First-principles data

PdAg₂ZnAl₄ in Amm2 (biaxial ε_∥ = -1.6%, (010) plane) was studied in WC, where its density of states within about 0.2 eV of the Fermi level equals 0.225 states/eV per atom and its mean in-plane stress, positive in tension equals -1.461 GPa. Within PBE, CoNiSi₄ in P4/mmm (under biaxial strain of +1.5% in the (001) plane, other dimensions fixed) is found to have a density of states within about 0.2 eV of the Fermi level of 0.211 states/eV per atom, an energy relative to the unstrained cell of 5.828 meV/atom and a mean in-plane stress, positive in tension of 4.769 GPa. Within WC, rocksalt ScS (under biaxial strain of +2% in the (001) plane, other dimensions fixed) is found to have a density of states within about 0.2 eV of the Fermi level of 0.537 states/eV per atom, a mean Fermi velocity of 7.144 10⁵ m/s, an energy relative to the unstrained cell of 12.26 meV/atom and a mean in-plane stress, positive in tension of 5.241 GPa. Within LDA, BiNbAs2Cl2 in P-6m2 is found to have a density of states within about 0.2 eV of the Fermi level of 0.559 states/eV per atom. Within PBEsol+SOC, Au₃La in Fm-3m (remark: doubtful) is found to have a density of states within about 0.2 eV of the Fermi level of 0.352 states/eV per atom. TaTiC₂ in P6₃mc (under an applied pressure of 5 GPa) was studied in optB88-vdW, where its density of states within about 0.2 eV of the Fermi level equals 0.530 states/eV per atom. Within PBE, RuNiGe2 in P21 (+3% biaxial strain in the (010) plane, other dimensions held) (remark: doubtful) is found to have a density of states within about 0.2 eV of the Fermi level of 0.236 states/eV per atom. Within PBE, rock-salt TiN in Fm-3m (-0.5% uniaxial strain along [110]) is found to have a density of states within about 0.2 eV of the Fermi level of 0.427 states/eV per atom, a mean Fermi velocity of 6.969 10⁵ m/s, an energy relative to the unstrained cell of 0.356 meV/atom and a uniaxial stress, positive in tension of -2.212 GPa. Within revPBE, WC in P6₃/mmc is found to have a density of states within about 0.2 eV of the Fermi level of 0.290 states/eV per atom. C₂Si₃ in Cm (-2.4% uniaxial strain parallel to [100]) was studied in PBEsol, where its density of states within about 0.2 eV of the Fermi level equals 0.125 states/eV per atom, its energy relative to the unstrained cell equals 6.245 meV/atom and its uniaxial stress, positive in tension equals -7.146 GPa. ZrMg₂ in Fd-3m was studied in PBEsol, where its density of states within about 0.2 eV of the Fermi level equals 1.709 states/eV per atom. Within PW91, TaIr2NiSi4 in Pm is found to have a density of states within about 0.2 eV of the Fermi level of 0.428 states/eV per atom. Within PBEsol, TiWTaC₃ in P3m1 (biaxial ε_∥ = -1.5%, (0001) plane) is found to have a density of states within about 0.2 eV of the Fermi level of 0.345 states/eV per atom, an energy relative to the unstrained cell of 8.767 meV/atom and a mean in-plane stress, positive in tension of -9.159 GPa. Within LDA, InBNAs in P3m1 is found to have a density of states within about 0.2 eV of the Fermi level of 0.393 states/eV per atom. Within optB88-vdW, ordered ZrS₀.₅Se₀.₅Te in P3m1 (-2% uniaxial strain parallel to [1-100]) (remark: doubtful) is found to have a density of states within about 0.2 eV of the Fermi level of 0.226 states/eV per atom. Within r2SCAN, cubic SrNbO₃ (-0.5% uniaxial strain parallel to [110]) (remark: doubtful) is found to have a density of states within about 0.2 eV of the Fermi level of 0.243 states/eV per atom. Within PBE, Heusler ZnCo₂Ge is found to have a density of states within about 0.2 eV of the Fermi level of 0.682 states/eV per atom, a mean Fermi velocity of 2.506 10⁵ m/s, a spin polarisation near the Fermi level of 18.61 % and a largest spin moment on one atom of 0.079 μB. NiZnSb in F-43m was studied in r2SCAN, where its density of states within about 0.2 eV of the Fermi level equals 0.353 states/eV per atom and its mean Fermi velocity equals 8.964 10⁵ m/s. rutile VO₂ in P4₂/mnm was studied in PBE, where its density of states within about 0.2 eV of the Fermi level equals 0.514 states/eV per atom, its spin polarisation near the Fermi level equals 98.00 % and its largest spin moment on one atom equals 1.034 μB. Within r2SCAN, TiMoN₂ in P3m1 is found to have a density of states within about 0.2 eV of the Fermi level of 0.409 states/eV per atom, a spin polarisation near the Fermi level of -14.33 % and a largest spin moment on one atom of 0.480 μB. CuSnO₃ in R-3 was studied in LDA, where its density of states within about 0.2 eV of the Fermi level equals 0.523 states/eV per atom, its spin polarisation near the Fermi level equals -99.96 % and its largest spin moment on one atom equals 0.604 μB. Ag₄CuInSn₂ in Pm (under biaxial strain of -3% in the (010) plane, other dimensions fixed) was studied in r2SCAN, where its density of states within about 0.2 eV of the Fermi level equals 0.275 states/eV per atom and its mean in-plane stress, positive in tension equals -5.741 GPa. LaNiGa₂ in Cmmm was studied in PBEsol, where its density of states within about 0.2 eV of the Fermi level equals 0.719 states/eV per atom. Ti₃NbB₄ in Pm (biaxial ε_∥ = -2.4%, (010) plane) was studied in r2SCAN, where its density of states within about 0.2 eV of the Fermi level equals 0.415 states/eV per atom. Within revTPSS, epsilon-TaN in P-62m (under biaxial strain of -3% in the (0001) plane, other dimensions fixed) is found to have a density of states within about 0.2 eV of the Fermi level of 0.087 states/eV per atom, an energy relative to the unstrained cell of 52.56 meV/atom and a mean in-plane stress, positive in tension of -26.15 GPa. Within rSCAN, WMo in Cmmm is found to have a density of states within about 0.2 eV of the Fermi level of 0.501 states/eV per atom and a mean Fermi velocity of 8.145 10⁵ m/s. AlB2-type YB₂ in P6/mmm (+1.5% uniaxial strain parallel to [1-100]) was studied in LDA, where its density of states within about 0.2 eV of the Fermi level equals 0.321 states/eV per atom, its mean Fermi velocity equals 6.069 10⁵ m/s, its energy relative to the unstrained cell equals 2.720 meV/atom and its uniaxial stress, positive in tension equals 5.130 GPa. HfMoS₄ in P-4m2 (using the HfZrS₄ cell parameters) was studied in PBE (remark: doubtful), where its density of states within about 0.2 eV of the Fermi level equals 0.147 states/eV per atom and its spin polarisation near the Fermi level equals 88.20 %. NiAl4 in R-3m was studied in PBE, where its density of states within about 0.2 eV of the Fermi level equals 0.387 states/eV per atom, its Drude plasma energy (mean over directions) equals 7.750 eV, its Drude plasma energy (in the basal plane) equals 7.591 eV, its Drude plasma energy (along c) equals 8.060 eV, its resistivity times mean free path, ρλ (mean over directions) equals 8.166 10⁻¹⁶ Ω m² and its resistivity times mean free path, ρλ (in the basal plane) equals 8.522 10⁻¹⁶ Ω m². Within LDA, Fe₃Sn in P6₃/mmc (magnetic moments reversed on every other (0001) plane) is found to have a density of states within about 0.2 eV of the Fermi level of 1.108 states/eV per atom and a largest spin moment on one atom of 1.954 μB. In the lab, Fe3Sn (P63/mmc) shows an ordered moment of 2.2 μB (for Fe, saturation magnetisation). V₃Pb in P6₃/mmc was studied in r2SCAN, where its density of states within about 0.2 eV of the Fermi level equals 1.158 states/eV per atom. A 2D slab of VPS₄ was studied in PBE, where its density of states within about 0.2 eV of the Fermi level equals 0.396 states/eV per atom.